| Formula | Space group | System | Method | Result | measured |
|---|---|---|---|---|---|
| GeS | - | sheet, -1.5% biaxial strain in its plane | HSE06@PBE | calculated smallest direct gap 2.479 eV | - |
| Mo1 Se6 W2 | - | sheet | LDA | ionization potential 5.44 eV | - |
| hexagonal diamond silicon | - | [1-100] axis strained uniaxially by -1.2% | CHGNet 0.3.0 (machine-learned potential) | ΔE vs. the undeformed cell 1.171 meV atom⁻¹; σ (uniaxial, tension positive) -1.467 GPa | - |
| W2AlN3 | Immm | at 12 GPa | PBEsol | density of states N(E) averaged over approximately E_F ± 0.2 eV 0.248 states/eV per atom | - |
| Al1 Ga2 In3 P6 | Cm, no. 8 | - | LDA | harmonic average of the effective mass of holes over crystal directions 0.195 m₀ | - |
| B1 In2 | Pnnm, no. 58 | - | PBE | density of states N(E) averaged over approximately E_F ± 0.2 eV 0.331 states/eV per atom | - |
| La2TiMnO6 | Fm-3m | - | r2SCAN | density of states N(E) averaged over approximately E_F ± 0.2 eV 0.278 states/eV per atom; DOS spin polarization near E_F -96.00 %; largest local spin magnetic moment μ_spin 1.483 Bohr magnetons | - |
| Cl6 Co1 Cr1 | - | sheet, uniaxial Δa/a_0 = +4%, with a the shortest lattice vector | PBEsol | largest local spin magnetic moment μ_spin 2.638 Bohr magnetons; ΔE vs. the undeformed cell 6.248 meV atom⁻¹; in-plane uniaxial stress (+ tensile, − compressive) 1.458 N/m | - |
| In1 Na1 Te2 | I4/mcm, no. 140 | at 1 gigapascals | TASK | m_e* 0.26 m₀ | - |
| Al1 As1 In2 P2 | Imm2, no. 44 | - | PBEsol | heat of formation -0.30 eV atom⁻¹ | - |
| alpha-quartz silica | P3_221, no. 154 | at 16 gigapascals | Vashishta (force field) | atomic volume 9.5 A^3/atom | SiO2 (P3121) at ambient pressure: volume 12.56 Å³/atom (diffraction) |
| RuNi2Si | Fm-3m | on the lattice of RuNi2Ge | PBE+rVV10L | density of states N(E) averaged over approximately E_F ± 0.2 eV 1.295 states/eV per atom; average Fermi velocity 1.655 10⁵ m/s; largest local spin magnetic moment μ_spin 0.001 Bohr magnetons | - |
| hexagonal close-packed potassium | - | - | PBEsol | density of states N(E) averaged over approximately E_F ± 0.2 eV 0.738 states/eV per atom; Hill-averaged shear modulus G_H 1.44 GPa; Hill-averaged Young's modulus 3.82 GPa; C11 6.20 GPa; C12 3.57 GPa; C13 1.70 GPa | K (Im-3m): Young's modulus 3.5 GPa; K (phase not stated): shear modulus 1.3 GPa (90 K, low reliability) |
| MnRuCo2Ni4 | Pmm2 | - | PBEsol | mass per unit volume 9.697 g/cc; mean nearest-neighbor separation 2.474 Å; cell length a 3.491 Å; cell parameter along the b axis 3.524 Å; c-axis lattice parameter 7.080 Å; mean Ru-site bond distance (CN = 12) 2.492 Å | - |
| C3 Si1 | P-4m2, no. 115 | - | Tersoff (force field) | atomic volume 8.8 A^3/atom | - |
| cubic strontium chloride | - | - | HSE06 | calculated smallest direct gap 6.739 eV | band gap 7.5 eV |
| PdCo3 | Pm-3m | - | MACE-MPA-0 (machine-learned potential) | speed of sound (longitudinal, polycrystalline) 5.780 km s⁻¹; shear sound speed (polycrystalline) 3.234 km s⁻¹; elastic-constant Debye temperature T_D 466.1 K | - |
| C7 Si1 | P-43m, no. 215 | - | LDA | Hill-averaged shear modulus G_H 365.9 GPa; Hill-averaged Young's modulus 820.9 GPa; C11 765.7 GPa; C12 159.9 GPa; C44 415.1 GPa | - |
| CrVS4 | P-6m2 | +1.5% biaxial strain in the (0001) plane, other dimensions held | LDA (VWN) | total magnetic moment per atom 0.00 μB per atom | - |
| I1 Nd1 O1 | P4/nmm, no. 129 | at 8 gigapascals | r2SCAN | largest local spin magnetic moment μ_spin 2.674 Bohr magnetons | - |
| Ir3 O8 W1 | C2/m, no. 12 | - | PET-MAD-S 1.6 (machine-learned potential) | lowest Γ-point phonon frequency excluding acoustic modes (imaginary reported as negative) 93.71 cm^-1 | - |
| ordered Sc0.75In0.25N | C2/m, no. 12 | biaxial ε_∥ = +2.25%, (001) plane | PBE | m_e* 0.56 m₀ | - |
| B3 Ga1 N2 Sb2 | P3m1, no. 156 | - | PET-OMAD-S (machine-learned potential) | C11 -4466 GPa; C12 4773 GPa; C13 57.39 GPa; C33 353.6 GPa; C44 5.49 GPa | - |
| Re1 Se4 Ti1 | P-6m2, no. 187 | - | LAK | density of states N(E) averaged over approximately E_F ± 0.2 eV 0.391 states/eV per atom; DOS spin polarization near E_F 81.44 %; largest local spin magnetic moment μ_spin 1.021 Bohr magnetons | - |